How well do first-principles methods describe Sr5Sn2As6 (Pbam)?

Volume: expt.: 28.80 Å³/atom (150 K, diffraction) | calculated: r2SCANh 29.13 Å³/atom; r²SCAN 29.24 Å³/atom; r2SCAN+rVV10 28.76 Å³/atom